Calculated properties

Si4C3Ge (Pmm2, orthorhombic) (at 6 GPa) was studied in rev-vdW-DF2, where its calculated band gap E_g equals 0.00 eV.
ordered Hf0.5Zr0.5O2 (I-4m2, tetragonal) was studied in DFT (PBEsol) (remark: without LO-TO splitting), where its ω_max(Γ) equals 638 cm-1.
Within DFT (r2SCAN), delta′-Ti2N (I41/amd) (-3% biaxial strain in the (001) plane) is found to have an electronic density of states at the Fermi level N(E_F) of 0.355 states/eV per atom, an E(ε) − E(0) of 37.94 meV per atom and an average in-plane stress (σ_xx + σ_yy)/2 (tensile > 0) of -17.26 GPa.
Within HSE06@PBE, MgZn2O3 (Imm2, orthorhombic) is found to have a calculated lowest direct bandgap of 3.377 eV. Experiment gives MgZn2O3 (alloy, P63mc) a band gap of 3.99 eV (film, optical transmission).
NbWSn2S8 (Cm) (+2% uniaxial strain along [100]) was studied in optB88-vdW, where its D(E) averaged from about 0.4 eV below to about 0.4 eV above E_F equals 0.373 states/eV per atom.
Within PBE+U, HgFeF4 (I4/mcm) is found to have a formation enthalpy of -2.09 eV atom⁻¹.
Within DFT (PBEsol), ordered Mg2Ge0.5Si0.5O4 (P3m1, trigonal) (remark: without LO-TO splitting) is found to have an ω_max(Γ) of 933 cm-1.
Within MACE-MPA-0 (machine-learned potential), AlB2N2P (P3m1, trigonal) is found to have a bulk modulus K of 207 GPa.
Within DFT (PBEsol), TiMoN (Imma) (+1% uniaxial strain along [010]) is found to have a D(E) averaged from about 0.2 eV below to about 0.2 eV above E_F of 0.604 states/eV per atom, an E(ε) − E(0) of 1.479 meV per atom and an axial stress under uniaxial loading (tensile positive) of 3.991 GPa.
MoAs (P63/mmc, hexagonal) was studied in DFT (PBE), where its D(E) averaged from about 0.2 eV below to about 0.2 eV above E_F equals 0.508 states/eV per atom and its mean Fermi velocity ⟨v_F⟩ equals 5.238 10⁵ m/s.
Within PET-OMAD-S (machine-learned potential), Cs4GaNbBr12 (R-3m) (+0.5% uniaxial strain along [1-100]) is found to have an E(ε) − E(0) of 0.051 meV per atom and an axial stress under uniaxial loading (tensile positive) of 0.093 GPa.
β-Ge3N4 (P63/m) (+2.4% uniaxial strain along [1-100]) was studied in DFT (PBEsol), where its electron band mass equals 0.24 m_0.
Within DFT (PBEsol), calcite-type FeBO3 (+1.6% uniaxial strain along [0001], other dimensions held) (remark: not the ground state) is found to have a total magnetic moment per atom of 0.94 μB/atom.
Within DFT (PBEsol), MnIr3 (Cmcm) (+2% biaxial strain in the (001) plane, other dimensions held) is found to have an average nearest-neighbor distance of 2.641 Å, a minimum first-shell distance around Ir of 2.640 Å and a maximum first-shell bond length around iridium of 2.797 Å.
SnGeTe2 (C2/m) was studied in HSE06@PBE (remark: doubtful: the step to a band edge, which was taken from another method's bands, may not hold here), where its calculated band gap E_g equals 0.41 eV.
Within DFT (r2SCAN), MgGa2C2 (P-6m2, hexagonal) is found to have a formation enthalpy of 0.70 eV atom⁻¹.